When MnPtFe4 (Cmmm) is calculated with HISS, the volume is 14.0 Å³ per atom.
When Sc5AgS8 (F-43m) (-0.5% biaxial strain in the (111) plane) is calculated with DFT (r2SCAN), the volume is 22.0 Å³ per atom.
When V2MoO8 (C2/m) (at 2 GPa) is calculated with PET-OMAD-S (machine-learned potential), the volume is 12.3 Å³ per atom. In the lab, V2MoO8 (Cmm2) at ambient pressure shows a volume of 13.18 Å³/atom (diffraction).
When Mg2RuH6 (Fm-3m) (6 GPa) is calculated with r²SCAN-L, the volume is 7.4 Å³ per atom.
When Hg2Be4SeTe5 (P3m1) is calculated with DFT (r2SCAN), the volume is 25.7 Å³ per atom.
We ran hybrid DFT (HSE06) on AuPd2InSn4 (P-3m1) and found that its volume is 22.6 Å³ per atom.
When MgSiCo2 (Fm-3m) is calculated with MS1, the volume is 11.2 Å³ per atom.
We ran DFT-PBEsol on Ta3TiMn8Al4 (Pm-3m) and found that its volume is 13.0 Å³ per atom.
When WNi2Si3 (Pmc2_1) (+1.5% (100) biaxial strain) is calculated with PET-OMAD-S (machine-learned potential), the volume is 12.9 Å³ per atom.
We ran r²SCAN+rVV10 on VSnS3Se (Pm) and found that its volume is 21.6 Å³ per atom.
We ran r²SCAN+rVV10 on Ba2CoAgN (P4/mmm) and found that its volume is 23.3 Å³ per atom.
We ran optPBE-vdW on C14H4F6N4 (P-1) and found that its volume is 10.9 Å³ per atom. When it is measured, the volume is 11.05 Å³/atom (100 K, diffraction).
When CaFeAuSi2 (I-4m2) is calculated with DFT (r2SCAN) (remark: not the ground state; doubtful), the volume is 17.6 Å³ per atom.
When Cd3MnS3Se (Amm2) is calculated with MACE-MPA-0 (machine-learned potential), the volume is 26.1 Å³ per atom.
We ran MS-B86bl on ZrTaAg8 (C2/m) and found that its volume is 17.5 Å³ per atom.
When SrCaMn8As4 (P2/m) is calculated with MACE-MPA-0 (machine-learned potential), the volume is 16.3 Å³ per atom.
We ran hybrid DFT (HSE06) on MgY2S3 (P-3m1) and found that its volume is 19.9 Å³ per atom.
When SrCaRh2O6 (C2/m) is calculated with hybrid DFT (HSE06), the volume is 11.5 Å³ per atom.
When Bi3PTe6 (R3m) is calculated with GFN1-xTB (tight binding), the volume is 27.8 Å³ per atom.
When InAl3AsSb3 (R3m) is calculated with OFR2, the volume is 28.8 Å³ per atom.
When Fe2AlGe (Pmmm) (P4/mmm ordered phase, 33% dissimilar pairs) is calculated with DFT-PBEsol, the volume is 11.4 Å³ per atom.
When MnFe5Ni2 (P4/mmm) is calculated with DFT-PBEsol, the volume is 11.0 Å³ per atom.
We ran DFT-PBEsol on VSiGe (P3112) and found that its volume is 13.3 Å³ per atom.
We ran HSE12s on stannite-type Cu2CdSiTe4 and found that its volume is 28.4 Å³ per atom.
When CuGa2Te4 (I-42m) (input cell in Fmm2, No. 42) is calculated with DFT (r2SCAN), the volume is 29.4 Å³ per atom.
When Sb2Te3 (P-3m1) (+3% [1-100] uniaxial strain) is calculated with CHGNet 0.3.0+D3(BJ) (machine-learned potential), the volume is 31.5 Å³ per atom. In experiments on unstrained Sb2Te3 (R-3m), the volume is 31.97 Å³/atom (302 K, diffraction).
We ran DFT (r2SCAN) on Zr2GeSiO8 (I-4) and found that its volume is 10.2 Å³ per atom.
When CeNi3B2 (P6/mmm) is calculated with PET-OMat-S (machine-learned potential), the volume is 11.5 Å³ per atom.
When moganite (SiO2) (C2/c) is calculated with non-SCC DFTB (tight binding), the volume is 12.5 Å³ per atom. In the lab, SiO2 (C2/c) shows a volume of 12.67 Å³/atom (298 K, diffraction).
When Hf6CoSe2 (P-62m) is calculated with DFT-PBEsol, the volume is 18.2 Å³ per atom.
When Na3Ba3Sb2Bi (P-62m) is calculated with SCAN+rVV10, the volume is 35.3 Å³ per atom.
When La2Rh4FeP3 (P-4m2) is calculated with DFT-PBEsol, the volume is 16.5 Å³ per atom.